DFT results

ordered Mg₀.₈₇₅Cd₀.₁₂₅O (R3̄m)
functional: AM05
theoretical bandgap energy: 2.52 eV

Ta2WRu (Fm-3m)
functional: hybrid DFT (HSE06)
V/N: 16.1 Å^3/atom

Zr₃S₂Se₄ (R3), +2% uniaxial strain along [0001], other dimensions held
functional: r2SCAN+D3(BJ)
remark: without LO-TO splitting
highest optical phonon frequency at Γ: 306 1/cm

Sc₂InN₃ (scandium indium nitride) (Immm), +1% uniaxial strain along [100]
functional: PET-OMAD-S (machine-learned potential)
V/N: 11.7 Å^3/atom

SrSn₂S₃ (strontium tin sulfide) (I4/mmm)
functional: PET-OMAD-S (machine-learned potential)
V/N: 24.8 Å^3/atom

Ag₅In intermetallic (C2/m)
functional: mBEEF
remark: doubtful: it includes the strain energy of another functional's geometry
formation energy: -0.04 eV per atom

SnCs₂Cl₂I₂ (I4/mmm), -0.8% biaxial strain in the (100) plane
functional: HISS+SOC
theoretical lowest direct band-gap energy E_dir: 2.072 eV
strain-induced change in total energy: 0.560 meV/atom
⟨σ_∥⟩ (tension positive): -0.267 GPa
measured: unstrained SnCs2Cl2I2 (I4/mmm): band gap 2.62 eV

cubic zirconium oxide
functional: rigid-ion Morse (force field)
V/N: 11.0 Å^3/atom
measured: volume 10.99 Å³/atom (diffraction)